Computed values

We ran r2SCAN+D4 on GaAl7N8 (Pmm2) (+0.5% uniaxial strain along [001]) and found that its cell volume per atom is 10.5 Å³ per atom.
We ran PBE+U on Gd3Pd2SiAs2 (No. 63) and found that its cell volume per atom is 21.1 Å³ per atom.
When cotunnite-type strontium dichloride is calculated with AM05, the cell volume per atom is 25.8 Å³ per atom. In experiments on SrCl2 (Fm-3m), the volume is 28.23 Å³/atom (diffraction).
When WTaCN (No. 6) (under biaxial strain of +3% in the (001) plane) is calculated with DFT (PBEsol), the cell volume per atom is 11.0 Å³ per atom.
We ran DFT (PBEsol) on the cesium lanthanum titanium sulfide CsLaTi2S6 (No. 187) and found that its cell volume per atom is 21.1 Å³ per atom.
We ran PET-OMat-S (machine-learned potential) on the hafnium tantalum carbide HfTa5C6 (No. 164) (-2.4% axial strain in the [0001] direction) and found that its cell volume per atom is 11.3 Å³ per atom.
We ran DFT (PBE) on nickel monosilicide (No. 194) and found that its cell volume per atom is 12.9 Å³ per atom. As measured, NiSi (Pnma) has a volume of 12.09 Å³/atom (diffraction).
When HfMoCN (P3m1) is calculated with DFT-LDA, the cell volume per atom is 10.8 Å³ per atom.
When cubic calcium ruthenium trioxide (No. 221) is calculated with DFT (PBE), the cell volume per atom is 12.0 Å³ per atom. In the lab, CaRuO3 (Pnma) shows a volume of 11.29 Å³/atom (diffraction).
When zinc-blende cadmium(II) selenide (No. 216) is calculated with RPBE, the cell volume per atom is 31.2 Å³ per atom. Experiment gives CdSe (P63mc) a volume of 28.05 Å³/atom (diffraction).
When ordered FeS0.5Se0.5 (No. 99) is calculated with PBE+D2 (remark: doubtful), the cell volume per atom is 16.6 Å³ per atom.
When ordered Ga0.5Al0.5P (No. 8) (+2.4% axial strain in the [010] direction) is calculated with DFT (r2SCAN), the cell volume per atom is 20.6 Å³ per atom.
We ran SevenNet-0 (machine-learned potential) on the barium zirconium niobium oxide Ba2ZrNbO6 (No. 123) and found that its cell volume per atom is 14.9 Å³ per atom.
We ran DFT (PBEsol) on Ni3Al4 (C2/m) (+1% uniaxial strain along [010]) and found that its cell volume per atom is 14.1 Å³ per atom.
We ran MACE-MPA-0 (machine-learned potential) on the magnesium nickel iron oxide MgNiFe4O8 (No. 160) (under biaxial strain of -2.4% in the (0001) plane) (remark: not the ground state) and found that its cell volume per atom is 10.9 Å³ per atom.
When the cesium vanadium molybdenum oxide CsVMo2O8 (No. 164) (P = 4 GPa) is calculated with DFT (PBEsol), the cell volume per atom is 16.5 Å³ per atom. As measured, CsVMo2O8 (P-3m1) at ambient pressure has a volume of 18.45 Å³/atom (diffraction).